| Formula | Symmetry | Case | Theory | Remark | Result | experiment |
|---|---|---|---|---|---|---|
| InGaAlN3 | P3m1 | -3% biaxial strain in the (11-20) plane, other dimensions held | PBEsol | - | strain energy 31.21 meV atom⁻¹; average in-plane stress (tensile positive) -14.04 GPa | - |
| C2ClNO | P-1 | - | vdW-DF-cx | - | mean atomic volume 16 Å³ per atom | - |
| CrGaNbVO8 | Cm | - | PBEsol+U | doubtful: it includes the strain energy of another functional's geometry | mixing enthalpy with respect to C2/m CrGaV2O8 and C2/m CrGaNb2O8 8.614 meV atom⁻¹ | - |
| AuPt | P-6m2 | - | N12 | - | frequency of the lowest Γ-point optical mode (negative values denote imaginary frequencies) 117.3 cm⁻¹ | - |
| LaAu4Zn | F-43m | - | HISS | - | average DOS within approximately ±0.2 eV of the Fermi level 0.477 states/eV per atom | - |
| Hf2Ta3Pt | R-3m | - | PET-OMat-S (machine-learned potential) | - | shear modulus (VRH average) 52.95 GPa; E_Hill 143.2 GPa; elastic tensor component C11 217.2 GPa; elastic tensor component C12 109.2 GPa; elastic tensor component C13 141.8 GPa; elastic tensor component C33 248.7 GPa | - |
| In4GaAlP6 | P3m1 | - | GFN1-xTB (tight binding) | - | compression modulus 69 GPa | - |
| NbPtZn | P-6m2 | - | GAM | - | calculated bandgap 0.0 eV | - |
| NiCuBi2 | P-3m1 | - | LDA | without LO-TO splitting | top zone-centre optical mode 205 cm⁻¹ | - |
| Cs2Rb3LiF6 | C2 | - | r2SCAN | doubtful | hole effective mass mh* harmonically averaged over directions 3.748 m_0 | - |
| TaZr2TiN2 | Amm2 | - | MS0 | - | calculated bandgap 0.0 eV | - |
| MoN | P63/mmc | - | MACE-MPA-0 (machine-learned potential) | - | mean atomic volume 10 Å³ per atom | MoN (P63mc): volume = 10.01 Å³/atom (diffraction) |
| GeSi5C6 | P31m | on the lattice of SnSi5C6 | G0W0+BSE | - | n at 589 nm including e–h interaction 2.714 | - |
| Cs2NiBr5 | I4mm | - | PBE0 | doubtful: the step to a band edge, which was taken from another method's bands, may not hold here | calculated bandgap 1.8 eV | - |
| PbNb2O6 | C2/m | - | SCAN | - | calculated minimum direct band gap 3.114 eV | - |
| Mo2RhNi | Pmmm | - | r2SCAN | - | enthalpy of formation -0.1 eV per atom | - |